Simulation summary

With DFT-r2SCAN, we obtain for Ga₃SiTm₄ (space group No. 25) a compression modulus of 84 GPa.
Calculations on Ag₃Ti (space group No. 129) with DFT-PBEsol yield a net magnetic moment μ of 0.00 Bohr magnetons per atom.
Calculations on Cd₂O₈Ti₃ (space group No. 12) with DFT-r2SCAN yield a theoretical density of 5.28 g cm⁻³, an energy relative to the most stable decomposition products of 12 meV/atom and an atomization energy per atom of 5.69 eV/atom.
With DFT-r2SCAN, we obtain for Na₂O₄SiZn (space group No. 7) a me* of 0.44 mₑ.
Calculations on a (30-1) slab of Au₆Mg₃Zn (space group No. 11) with DFT-r2SCAN yield a work function Φ of 4.35 eV.
With the study of a defect (r2SCAN+rVV10, against HSE06's band edges, with one trapped carrier's self-interaction removed), we obtain for K vacancy in K4SeCl2 (space group I41/amd) a defect formation energy at mid-gap under the most favorable growth conditions of 0.77 eV.
Calculations on a bismuth dopant on a silicon site (Bi_{Si}) in O₄SiZn₂ (space group No. 122) with the study of a defect (r2SCAN, against HSE06's band edges) yield a defect formation energy at mid-gap under the most favorable growth conditions of 2.99 eV.
With DFT-PBEsol, we obtain for La3Co4Si4 (space group I-43m) a shear modulus μ of 62 GPa and a Young's modulus (Y) of 160 GPa.
Calculations on a (100) slab of Hf₅Si₄ (space group No. 92) with DFT-r2SCAN yield a surface energy σ of 2.10 J m⁻².
Calculations on the neutral selenium vacancy (V_{Se}) in AsIn₃Se₃ (space group No. 25) with DFT-r2SCAN yield a total magnetic moment difference (cell with one vacancy minus perfect cell) of 0.00 μB.
With r2SCAN+rVV10, we obtain for In₃PS₃ (space group No. 31) a net magnetic moment μ of 0.00 Bohr magnetons per atom.
Calculations on O₄PbZr (space group No. 88) with DFT-HSE06 yield a K_HSE06 of 176 GPa, an elastic shear modulus μ at the HSE06 level of 47 GPa and a Young's modulus E from the HSE06 hybrid functional of 128 GPa.
With DFT-r2SCAN, we obtain for a (1-11) slab of Ba₁₇Cr₁₂RhS₃₆ (space group No. 1) (remark: perhaps lowered by a distortion) a surface energy σ of 0.63 J m⁻².
Calculations on As₄Be₂GeSn (space group No. 82) with DFT-r2SCAN yield a static relative permittivity εr screening a point charge of 12.8.
With DFT-r2SCAN, we obtain for Ag2MgSiSe3S (space group Cm) a net magnetic moment μ of 0.00 Bohr magnetons per atom.
With r2SCAN+D4, we obtain for a (10-12) slab of Bi₄GeSe₇ (space group No. 164) a surface energy σ of 0.43 J m⁻².
Calculations on MnSn2 (space group I4/mcm) with DFT-r2SCAN yield a largest local moment of 3.60 μB, a Js of 0.00 T, an abs((N_↑ − N_↓)/(N_↑ + N_↓)) at EF of 0.00 % and an energy by which FM order is favored over the best competing order of -74 meV per magnetic atom. Experimentally, it has an ordered moment of 2.36 μB (CuAl2 (C16) type, for Mn, 77 K, neutron diffraction).
With r2SCAN+rVV10, we obtain for CaHgPb (space group No. 194) a theoretical density of 9.01 g cm⁻³, an energy relative to the most stable decomposition products of 98 meV/atom, an atomization energy per atom of 2.45 eV/atom and a DOS(EF) of 0.37 per eV per atom.
With r2SCAN+rVV10, we obtain for Cu₂I₃Rb (space group No. 62) a theoretical density of 4.93 g cm⁻³, an energy relative to the most stable decomposition products of 7 meV/atom and an atomization energy per atom of 2.92 eV/atom.
With optB86b-vdW, we obtain for Hg₂In₂Te (space group No. 166) a net magnetic moment μ of 0.00 Bohr magnetons per atom.
Calculations on U(C₂O₄)₂·2H₂O (space group No. 15) with r2SCAN+rVV10 yield a mean atomic volume of 10.6 Å³ per atom.
With DFT-r2SCAN, we obtain for a (111) slab of Al₁₂Si (space group No. 204) a work function Φ of 4.21 eV.
With r2SCAN+rVV10, we obtain for a (100) slab of MgS₄Zn₃ (space group No. 215) a surface energy σ of 0.89 J m⁻².
With DFT-r2SCAN, we obtain for a (310) slab of Pd₅Se₂ (space group No. 15) a work function Φ of 5.06 eV.
With band alignment (HSE06, as a correction to r2SCAN+rVV10), we obtain for a (20-1) slab of Cu₂Ga₂S₃Te (space group No. 5) a band-edge margin for hydrogen production at pH 7 with the HSE06 hybrid functional of 0.10 eV, a depth of the valence band edge below the water oxidation level at pH 7 with the HSE06 hybrid functional of 0.49 eV and a HSE06 limiting driving force for water splitting at pH 7 on the most stable surface of 0.10 eV.
With DFT-r2SCAN, we obtain for Ag₂Bi₂La (space group No. 63) a theoretical density of 9.73 g cm⁻³, an energy relative to the most stable decomposition products of 30 meV/atom, an atomization energy per atom of 3.36 eV/atom and a DOS(EF) of 0.27 per eV per atom.
With DFT-HSE06, we obtain for KMo₂O₈Pr (space group No. 15) (remark: 4f moments left out) a net magnetic moment μ of 0.00 Bohr magnetons per atom.
With DFT-r2SCAN, we obtain for Fe₁₄GeMn (space group No. 65) a mean atomic volume of 11.9 Å³ per atom.
With DD-RSH-CAM with spin-orbit coupling, we obtain for Ba₃In₂O₆ (space group No. 139) a calculated energy band gap of 3.15 eV. In the lab, it shows a band gap of 2.8 eV (tetragonal, powder).
Calculations on a (100) slab of B₂TiW (space group No. 38) with DFT-r2SCAN yield a surface energy σ of 3.73 J m⁻².
With RPBE, we obtain for a (112) slab of Cu₆HfSi₂ (space group No. 123) a DFT-RPBE adsorption energy E_ads of H of -0.214 eV.
Calculations on Au₉Sn (space group No. 12) with DFT-r2SCAN yield a net magnetic moment μ of 0.00 Bohr magnetons per atom.